Calculated properties

* CoTlFeO4 (Pnma): PBE+U net magnetization 0.3 Bohr magnetons per atom
* Mo1 O6 W1 (No. 99): PET-MAD-S 1.6 (machine-learned potential) average volume per atom 14 Å^3/atom
* Se2 W1, two-dimensional (2D) nanosheet, -1% in-plane biaxial strain: DFT (PBE) EA 3.4 eV
* InAlN2 (I-42d): HSE06@PBE calculated band-gap energy 2.5 eV [experimental value: Al0.5In0.5N (alloy, wurtzite, P63mc): optical gap 2.56 eV (film, sputtered on sapphire, degenerate n-type 10^20-10^21 cm-3, Burstein-Moss shifted)]
* Li2AlPTe (P4/mmm): r2SCAN meta-GGA electronic DOS in a window of about ±0.2 eV centered on the Fermi energy 0.165 states/eV per atom
* Mn2 Ni1 O8 P2 (No. 14): r2SCAN meta-GGA net magnetization 0.6 Bohr magnetons per atom
* white tin (Sn), -0.5% equibiaxial strain in (110): GFN1-xTB (tight binding) E_strain 0.835 meV per atom, mean in-plane stress σ_∥ (positive = tensile) -0.985 GPa
* Pb4SSeTe2 (R3m), +3% biaxial strain in the (0001) plane, other dimensions held: rVV10 reciprocal of the direction-averaged inverse hole effective mass 0.120 mₑ
* Ag1 Au3 Cd3 Co1 (No. 99): DFT (PBE) net magnetization 0.2 Bohr magnetons per atom
* stage-2 LiC12: vdW-DF-cx formation enthalpy 0.1 eV atom⁻¹
* Br1 In2 P1, two-dimensional (2D) nanosheet, +1.2% in-plane biaxial strain: PBE+D3(BJ) (remark: doubtful: the k-points may have missed a band edge, or a crossing of bands) calculated band-gap energy 0.3 eV
* Hf1 O8 Ti3 (No. 21), -1.5% equibiaxial strain in (100): DFT (PBEsol) E_strain 3.780 meV per atom, mean in-plane stress σ_∥ (positive = tensile) -3.130 GPa
* hexagonal Li3Sb (P63/mmc), at 3 GPa: DFT (PBEsol) calculated band-gap energy 0.2 eV [experimental value: Li3Sb (α, Na3As type, P63/mmc) at ambient pressure: band gap 1.0 eV (thermal gap, approximate)]
* Hf1 Se4 Ta1, two-dimensional (2D) nanosheet, +2% in-plane biaxial strain: DFT-LDA electronic DOS in a window of about ±0.2 eV centered on the Fermi energy 0.406 states/eV per atom
* BaSrTi2O6 (Cm), +1.5% biaxial strain in the (001) plane: rigid-ion Morse (force field) (remark: doubtful) average volume per atom 13 Å^3/atom
* Fe2 Si1 Sn1 (No. 187), at 6 GPa: CHGNet 0.3.0 (machine-learned potential) average volume per atom 14 Å^3/atom
* RuV2NbO8 (Cm), +2.25% uniaxial strain along [001]: DFT (PBEsol) longest Nb–neighbour distance in the first coordination sphere 2.269 angstrom, mean transverse normal strain -0.611 %
* In4 S1 Se3 (No. 156), (0001) biaxial strain, ε_∥ = +2%, ε_⊥ = 0: HSE06 hybrid DFT calculated band-gap energy 0.9 eV
* Pt (No. 225): BLYP average volume per atom 17 Å^3/atom [experimental value: volume 15.09 Å³/atom (diffraction)]
* C2 Cd3 Ge3 In2 (No. 187), at 3 GPa: r2SCAN meta-GGA electronic DOS in a window of about ±0.2 eV centered on the Fermi energy 0.386 states/eV per atom
* HfTiSi2O8 (I-4m2): PET-OMat-S (machine-learned potential) average volume per atom 11 Å^3/atom
* Cd3 Mg1 Te5 Zn1 (No. 8), -2% equibiaxial strain in (001): r2SCAN meta-GGA average volume per atom 33 Å^3/atom
* ferroelectric LiNbO3 (R3c): DFT (PBEsol) average volume per atom 11 Å^3/atom [experimental value: volume 10.63 Å³/atom (293 K, diffraction)]
* Al1 As1 Ga1 Sb1 (No. 160), (0001) biaxial strain, ε_∥ = +1.6%, ε_⊥ = 0: DFT (PBE) lowest zone-center optical phonon frequency (negative if imaginary) 57.13 cm^-1
* rutile GeO2, uniaxial strain ε = +1.6% along [100]: DFT (PBEsol) (remark: without LO-TO splitting) highest-frequency Γ mode without LO–TO splitting 809 cm^-1 [experimental value: unstrained GeO2 (rutile, P42/mnm): highest zone-centre phonon 870 cm⁻¹ (B2g Raman)]
* Co2 Ir1 (No. 164): DFT-LDA (remark: not the ground state; without LO-TO splitting) highest-frequency Γ mode without LO–TO splitting 312 cm^-1
* PaN (P63/mmc): r2SCAN meta-GGA (remark: doubtful) ⟨v_F⟩ 2.948 10⁵ m/s
* C1 N3 Nb4 (No. 65): r2SCAN meta-GGA longest N–neighbour distance in the first coordination sphere 2.294 angstrom
* Ca1 La2 S4 (No. 122), +2% equibiaxial strain in (001): SevenNet-0 (machine-learned potential) average volume per atom 24 Å^3/atom
* CdZnSn2O6 (R3), -2.4% biaxial strain in the (0001) plane: HSE06@PBE calculated E_g^dir 2.872 eV
* hexagonal Y2O3 (No. 164): PET-OMat-S (machine-learned potential) average volume per atom 14 Å^3/atom [experimental value: Y2O3 (Ia-3): volume 14.87 Å³/atom (diffraction)]
* Ga1 N1 (No. 187): vdW-DF2 (remark: doubtful: it relaxed to a cell whose proportions differ from the given one's by over 8%) lowest zone-center optical phonon frequency (negative if imaginary) 41.00 cm^-1